Calculated properties

Task: estimate the r2SCAN+D3(BJ)-ATM result for monoclinic AsS4Sc4 in C2/m (under uniaxial strain of +4.5% in the [100] direction).
Answer: density of states within about 0.2 eV of the Fermi level 0.273 states/eV per atom, energy relative to the unstrained cell 13.20 meV/atom and uniaxial stress, positive in tension 4.655 GPa

Q: What does LDA give for CaAu2Si2 in I4/mmm (remark: doubtful: it includes the strain energy of another functional's geometry)?
A: The energy of formation is -0.56 eV per atom.

Q: What does r2SCAN+D3(BJ) give for HfVSn2S8 in P3m1 (spins alternating (0001) planes) (remark: doubtful: it includes the strain energy of another functional's geometry)?
A: The energy relative to the ferromagnetic start is -0.42 meV per V atom.

Task: estimate the r2SCAN result for tetragonal AuCuGa2La in I-4m2.
Answer: volume 19.7 Å³ per atom

Q: What does LDA give for tetragonal Co3Hf2Zr in P4/mmm (remark: doubtful)?
A: The elastic constant C44 is 40.82 GPa, the Poisson's ratio (Hill average) is 0.399, the longitudinal speed of sound in a polycrystal is 4.518 km/s, the transverse speed of sound in a polycrystal is 1.852 km/s and the elastic Debye temperature is 254.7 K.

Q: What does GAM give for tetragonal BrH4InNa2O4 in P4/nmm (fixed Na2H4InO4Cl cell)?
A: The calculated band gap is 3.15 eV.

Q: What does HSE06 give for tetragonal AlNb2V3 in P4/mmm?
A: The calculated band gap is 0.00 eV.

Task: estimate the r2SCAN result for tetragonal Ag4O5Se in I4/m (fixed Ag4TeO5 cell).
Answer: mean distance to the nearest neighbour 2.023 Å and mean distance from the Se site to its 6 nearest neighbours 1.863 Å

Task: estimate the PET-OMat-S (machine-learned potential) result for tetragonal AgCo2Ta2 in P4/mbm.
Answer: lowest optical phonon at the zone centre (negative if imaginary) 77.00 cm⁻¹

Q: What does MACE-MPA-0 (machine-learned potential) give for CoCu3Al6 in P3m1 (-1.5% uniaxial strain along [1-100], other dimensions held)?
A: The energy relative to the unstrained cell is 2.222 meV/atom and the uniaxial stress, positive in tension is -3.368 GPa.

Task: estimate the PET-MAD-S 1.6 (machine-learned potential) result for rhombohedral CsF6Pt in R-3m.
Answer: elastic constant C44 1.91 GPa and Poisson's ratio (Hill average) 0.343

Q: What does SevenNet-l3i5 (machine-learned potential) give for Hf8Mo in I4/mmm (on the lattice of Ta8Mo)?
A: The elastic constant C44 is 42.24 GPa, the Poisson's ratio (Hill average) is 0.440, the longitudinal speed of sound in a polycrystal is 3.816 km/s, the transverse speed of sound in a polycrystal is 1.252 km/s and the elastic Debye temperature is 161.8 K.

Task: estimate the HSE06 result for post-perovskite MgGeO3 in Cmcm (+2% biaxial strain in the (100) plane, other dimensions held).
Answer: calculated band gap 4.37 eV
In the lab, unstrained MgGeO3 (Pbca) shows an optical gap of 5.68 eV (polycrystal, 295 K, diffuse reflectance).

Task: estimate the SCAN result for hexagonal tungsten telluride in P63mc (remark: doubtful: it includes the strain energy of another functional's geometry).
Answer: energy of formation 0.18 eV per atom
Experimentally, WTe2 (Pmn21) has a formation enthalpy of -38 kJ/mol (single crystal, 298.15 K, fluorine combustion calorimetry).

Q: What does PET-OMAD-S (machine-learned potential) give for monoclinic SbSc4Te4 in C2/m (under uniaxial strain of +2% in the [001] direction)?
A: The energy relative to the unstrained cell is 1.645 meV/atom and the uniaxial stress, positive in tension is 1.045 GPa.

Task: estimate the PBEsol result for Sr2Pt6Sn in C2/m (on the lattice of Sr2Ni6Sn).
Answer: density of states within about 0.2 eV of the Fermi level 0.295 states/eV per atom

Q: What does r2SCAN give for HgSe in P3221 (+0.8% uniaxial strain along [1-100]) (remark: doubtful: two programs disagree under PBEsol)?
A: The hole mass (harmonic mean over directions) is 1.410 m_e.
In the lab, unstrained HgSe (zinc blende, F-43m) shows a hole mass of 0.78 m_e (single value).

Q: What does HSE06 give for MgCu5S3Te3 in P3m1?
A: The density of states within about 0.4 eV of the Fermi level is 0.495 states/eV per atom.

Task: estimate the LDA result for Ga2AlN2P in Imm2.
Answer: calculated band gap 0.15 eV

Task: estimate the r2SCAN result for ferroelectric lithium tantalate in R3c (remark: doubtful).
Answer: mean electron mass 1.07 electron masses

Q: What does HSE06 give for TaRuCoGa in P4/nmm?
A: The calculated band gap is 0.00 eV.

Q: What does PET-OMat-S (machine-learned potential) give for rhombohedral Co9CuTiW in R3m (under uniaxial strain of +0.75% in the [1-100] direction)?
A: The energy relative to the unstrained cell is 0.481 meV/atom and the uniaxial stress, positive in tension is 1.768 GPa.

Q: What does PBEsol give for monoclinic O10Sb3Sn2 in C2/m?
A: The volume is 13.4 Å³ per atom.

Q: What does r2SCAN+D3(BJ) give for 2H beta-gallium(II) selenide (under uniaxial strain of +1% in the [0001] direction)?
A: The median energy of the optical transitions is 5.121 eV, the energy relative to the unstrained cell is 0.148 meV/atom and the uniaxial stress, positive in tension is 0.303 GPa.

Task: estimate the HSE06 result for cubic cobalt monoxide in F-43m (tetrahedral spin order).
Answer: calculated band gap 2.50 eV

Q: What does optB86b-vdW give for Nb2Re2S7Te in Pm?
A: The calculated band gap is 0.63 eV.

Q: What does BEEF-vdW give for tetragonal Cd5Sc4Zr in P4/mmm (fixed Sc4ZrZn5 cell)?
A: The density of states within about 0.2 eV of the Fermi level is 1.124 states/eV per atom.

Task: estimate the r2SCAN result for tetragonal Al2NiRu in P4/mmm.
Answer: energy of formation -0.74 eV per atom

Q: What does r2SCAN give for In5GaAlN7 in R3m?
A: The volume is 11.6 Å³ per atom.

Q: What does PBEsol give for rhombohedral carbon diselenide in R-3c (remark: doubtful: it includes the strain energy of another functional's geometry)?
A: The energy of formation is 0.83 eV per atom.

Task: estimate the WC result for tetragonal BGa2InSb4 in P-4m2 (remark: doubtful: it includes the strain energy of another functional's geometry).
Answer: energy of formation 0.14 eV per atom

Q: What does PBEsol give for orthorhombic Mg3Se2Te2Zn in Pmm2?
A: The volume is 28.4 Å³ per atom.